Computed values

Y<sub>2</sub>CrO<sub>6</sub> in I-42m
functional: r2SCAN+U
shear modulus μ: 26 GPa
elastic modulus: 73 GPa

Fe2Co3Ga in P-3m1
functional: DFT-r2SCAN
ratio of the second-largest to the largest principal plasma energy: 1
planar-surface α<sub>s</sub>: 40 %
visible light transmission (VLT) at 10 nm film thickness: 18 %
−Re(ε)/Im(ε) at a wavelength of 633 nm: 0.00
633 nm reflectivity: 60 %
reflectance contrast between polarisations at 633 nm: 0 points

Na<sub>2</sub>Al<sub>2</sub>(PO<sub>4</sub>)<sub>2</sub>(SO<sub>4</sub>) in Cc
functional: r2SCAN+rVV10
bulk modulus B: 121 GPa

V<sub>6</sub>AlSn in P4/mmm
functional: r2SCAN, with independent particles
extinction coefficient k of the film at 365 nm: 3.06
refractive index n of the film at 365 nm: 2.76

cubic spinel ZnGa<sub>2</sub>O<sub>4</sub>
functional: Boltzmann equation in r2SCAN
relative coherence contribution to the lattice thermal conductivity at 300 K (BTE, r2SCAN): 3.30 %
lattice thermal conductivity anisotropy ratio κ<sub>max</sub>/κ<sub>min</sub> at 300 K (BTE, r2SCAN): 1.00
lattice contribution to the thermal conductivity along the least conducting axis at 300 K, calculated by solving the BTE with the r²SCAN functional: 23.68 W/(m·K)
mean relative phonon linewidth at 300 K (r2SCAN): 1.5 %
r2SCAN direction-averaged lattice thermal conductivity κ<sub>L</sub> at 300 K: 23.68 W/(m·K)
experiment: thermal conductivity 22.1 W/(m K) (single crystal, 295 K, laser flash diffusivity)

AgCd2GaSe2S2 in Cm, (010) surface
functional: r2SCAN+rVV10
IP: 5.8 eV

LiLaTiO<sub>4</sub> in P4/nmm
functional: DFT-HSE06
net spin moment: 0.0 μB per atom

Ca<sub>3</sub>Al<sub>2</sub>O<sub>6</sub> in R3
functional: DFT-r2SCAN
mass per unit volume: 2.97 g/cm3
ΔE vs. competing phases: 59 meV/atom
cohesive energy: 6.00 eV per atom
experiment: Ca3Al2O6 (β, Pa-3): density 3.04 g/cm³